At the WC level, cubic perovskite BaGeO3 (space group Pm-3m) (started as C2/m) shows a V/N of 12.3 Å³ per atom.

At the DFT (PBEsol) level, monoclinic ordered LiCl0.25I0.75 (space group Cm, No. 8) (at 0.5 GPa) shows a lattice parameter a of 15.73 Å, a b-axis length of 4.355 Å, a c-axis length of 7.426 Å, a density of 3.281 g cm⁻³, a ⟨dNN⟩ of 2.537 Å and a mean Li-site bond distance (CN = 4) of 2.647 Å.

At the DFT (PBE) level, Al4P2AsSb (space group Cm) shows a mean Al-site bond distance (CN = 4) of 2.487 Å.

At the DFT (PBE) level, orthorhombic MnFe2Pt (space group Pmm2, No. 25) (-3% uniaxial strain along [010]) shows a largest Fe–ligand distance in the first coordination shell of 3.240 Å and an average transverse strain of 1.334 %.

At the DFT (PBE) level, trigonal Zr4Nb2C3N3 (space group P-3m1, No. 164) shows a density of states N(E) averaged over approximately EF ± 0.4 eV of 0.292 states/eV per atom.

In the lab, Ge (Fd-3m) shows a shear modulus of 55 GPa (polycrystal, 298 K) and a Young's modulus of 131.6 GPa (isotropic aggregate from single-crystal data). At the CHGNet 0.3.0 (machine-learned potential) level, 4H-germanium shows a polycrystalline shear modulus in the Voigt-Reuss-Hill approximation of 3.94 GPa, a VRH Young's modulus of 11.54 GPa, an elastic stiffness constant C11 of 59.54 GPa, an elastic stiffness constant C12 of 52.81 GPa, an elastic stiffness constant C13 of 52.02 GPa and an elastic stiffness constant C33 of 60.36 GPa.

According to DFT (PBE), titanium dioxide(B) (+1.6% biaxial strain in the (001) plane, other dimensions held) has a ⟨dNN⟩ of 1.879 Å, a minimum first-shell distance around O of 1.780 Å and a largest O–ligand distance in the first coordination shell of 2.169 Å.

In experiments on unstrained ZnGeN2 (Pna21), the highest zone-centre phonon is 785.9 cm⁻¹ (single crystal, polarized micro-Raman). According to DFT (PBE), rhombohedral ZnGeN2 (zinc germanium nitride) (space group R3m, No. 160) (+1.5% shear strain between [11-20] and [1-100]) (remark: without LO-TO splitting) has an ω_max(Γ) of 742 cm^-1.